Computed values

## cubic CoV (Pm-3m), +3% strain along the [111] axis, no transverse cell relaxation
r²SCAN results
density of states within about 0.2 eV of the Fermi level: 0.513 states/eV per atom
mean Fermi velocity: 2.987 10⁵ m/s
spin polarisation near the Fermi level: 69.84 %
largest spin moment on one atom: 1.585 μB
orbital moment of the most magnetic element: 0.043 μB
energy relative to the unstrained cell: 11.57 meV/atom

## trigonal La3Lu2O9Y (P3m1), -3% biaxial strain parallel to (10-10)
PBEsol results
volume: 14.1 Å³/atom

## orthorhombic Co5MoRuW (Amm2)
HISS results
calculated band gap: 0.00 eV

## vanadium(III) bromide, 2D sheet, lattice fixed to that of VCl3
r²SCAN results
remark: doubtful: the cells may be in different spin or electronic states, so their differences needn't come from the stated change
largest spin moment on one atom: 1.889 μB

## cubic ZrO2 (Fm-3m)
N12 results
energy relative to the Pbcn structure: 23.91 meV/atom

## body-centered tetragonal niobium dioxide (I4_1/a)
LDA results
volume: 11.7 Å³/atom
experiment: volume 11.72 Å³/atom (diffraction)

## orthorhombic Ni2PtSi (Pmma)
MACE-MPA-0 (machine-learned potential) results
lowest optical phonon at the zone centre (negative if imaginary): -70.67 cm⁻¹

## orthorhombic Cl2CrO2Tl (Pmm2), magnetic ordering: ferromagnetic
PBE0 results
calculated band gap: 3.31 eV

## 8H-silicon carbide, under +5.4% shear between [11-20] and [1-100]
GW (G0W0 from HSE06) results
onset of strong absorption (10 per μm): 5.732 eV
reflectance at 589 nm: 18.90 %
refractive index at 589 nm: 2.538
extinction coefficient at 589 nm: 0.000
refractive index at 193 nm: 3.691
extinction coefficient at 193 nm: 0.505
experiment: unstrained SiC (6H, P63mc): refractive index 2.655

## monoclinic Ba2Bi2O5 (P2_1/c), at a pressure of 4.5 GPa
r²SCAN results
longest distance from O to its first shell of neighbours: 2.253 Å
change in volume: -7.423 %

## rhombohedral Cd2Pb3S3Te2 (R3m), uniaxially strained by +1.5% along [1-100]
PBEsol results
calculated smallest direct gap: 0.761 eV

## Li2CN2 (I4/mmm), -1% biaxial strain in the (001) plane
PET-OMat-S (machine-learned potential) results
volume: 11.8 Å³/atom
experiment: unstrained Li2CN2 (I4/mmm): volume 11.78 Å³/atom (diffraction)